Calculated properties

* Zn4Mg2TlLiS8 [Pmn2_1]: r²SCAN+rVV10 volume per atom 21.0 A^3/atom
* Ag32Cu15Ga2O64P15 [P1]: DFT (r2SCAN) volume per atom 13.0 A^3/atom
* Y8SrSi9 [Cmcm]: DFT (LDA) volume per atom 21.1 A^3/atom
* TiGeSi [Fdd2]: DFT (r2SCAN) volume per atom 14.9 A^3/atom
* Cu(NO3)2 [P-3]: r²SCAN+U+rVV10 volume per atom 16.6 A^3/atom [experimental value: Cu(NO3)2 (Pmn21): volume = 12.92 Å³/atom (diffraction)]
* Hf2Zr2HgC3Bi2 [P-3m1]: DFT (r2SCAN) volume per atom 19.3 A^3/atom
* CdClF [R-3m]: HSE06+D3 volume per atom 18.6 A^3/atom
* Ge5As4 [Pnma]: DFT (r2SCAN) volume per atom 38.0 A^3/atom
* Cu4Nb4Mo3Se14 [R-3]: r²SCAN+rVV10 volume per atom 19.1 A^3/atom
* RhMnTi2 [Fm-3m]: DFT (r2SCAN) volume per atom 13.8 A^3/atom
* Dy5WB6O18 [P-1]: DFT (r2SCAN) volume per atom 11.5 A^3/atom
* L10 NiCo: DFT (r2SCAN) volume per atom 10.6 A^3/atom
* Zn3Pt [I4/mmm]: r²SCAN+rVV10 volume per atom 13.8 A^3/atom
* Ag7Se2S2 [Cm]: DFT (r2SCAN) volume per atom 21.2 A^3/atom
* CoSi4 [P4/mmm]: DFT (r2SCAN) volume per atom 14.0 A^3/atom
* AlLiC [F-43m]: r²SCAN+rVV10 volume per atom 9.7 A^3/atom
* CdLi2Si2Te2Se4 [Fdd2]: r²SCANh volume per atom 26.7 A^3/atom
* Sr4Bi6O13 [Amm2], no spin: hybrid DFT (HSE06) volume per atom 18.2 A^3/atom
* Ga2Ru2Hf3 [I4/mmm]: DFT (r2SCAN) volume per atom 17.3 A^3/atom
* CsPa3O2N4 [P21/c]: r²SCAN+rVV10 volume per atom 15.9 A^3/atom
* K40Cu7GaO16Se8 [Imm2]: hybrid DFT (HSE06) volume per atom 27.6 A^3/atom
* Mn4PbO9 [C2/m]: r²SCAN+U+rVV10 volume per atom 13.2 A^3/atom
* YWSi [P4/nmm]: DFT (r2SCAN) volume per atom 19.4 A^3/atom
* InHf2 [P6_3/mmc]: DFT (r2SCAN) volume per atom 22.8 A^3/atom
* ZnRu4GeSi3 [Cmcm]: DFT (r2SCAN) volume per atom 12.9 A^3/atom
* Ir2RuCsO6 [Cmcm]: DFT (r2SCAN) volume per atom 17.3 A^3/atom
* Ti8ScN11 [C2/m]: DFT (r2SCAN) volume per atom 10.5 A^3/atom
* Co7Ge4 [Cm]: DFT (r2SCAN) volume per atom 12.2 A^3/atom
* LiAlNb2Se4Cl3 [R3]: optB86b-vdW volume per atom 25.3 A^3/atom
* CaSO3 [P21/c]: DFT (r2SCAN) volume per atom 13.6 A^3/atom
* Ba2MgS3 [Pnma]: HSEsol volume per atom 26.8 A^3/atom
* AcTaO4 [P21/c]: hybrid DFT (HSE06) volume per atom 14.3 A^3/atom